Simulation summary

AgO4PZn in I-4, #82, +0.8% equibiaxial strain in (001) | r2SCAN meta-GGA (remark: without LO-TO splitting) | ω_max(Γ) 1019 cm⁻¹
Rb3NaI8 in Cm | r2SCAN meta-GGA (remark: without LO-TO splitting) | ω_max(Γ) 154 cm⁻¹
CsI6LaTl2 in R3, #146, in the unit cell of RbLaTl2I6 | r2SCAN meta-GGA (remark: without LO-TO splitting) | ω_max(Γ) 128 cm⁻¹
NiGa2S4 in I-4 | r2SCAN meta-GGA (remark: doubtful: the run may have ended in a false, metastable or unconverged electronic or spin state; without LO-TO splitting) | ω_max(Γ) 398 cm⁻¹; vs lab value: NiGa2S4 (trigonal layered, P-3m1): highest zone-centre phonon = 450 cm⁻¹ (single crystal, Raman scattering)
Cd2O7V2 in C2/m, #12 | PET-OMAD-S (machine-learned potential) (remark: without LO-TO splitting) | ω_max(Γ) 904 cm⁻¹
CdCu2PbS2Se2 in C2, #5 | PET-OMAD-S (machine-learned potential) (remark: without LO-TO splitting) | ω_max(Γ) 282 cm⁻¹
CoNi4Pd in P3m1, #156, -1.2% uniaxial strain parallel to [11-20] | r2SCAN meta-GGA (remark: without LO-TO splitting) | ω_max(Γ) 288 cm⁻¹
FeB-type BMn, +2% equibiaxial strain in (100) | r2SCAN meta-GGA (remark: without LO-TO splitting) | ω_max(Γ) 729 cm⁻¹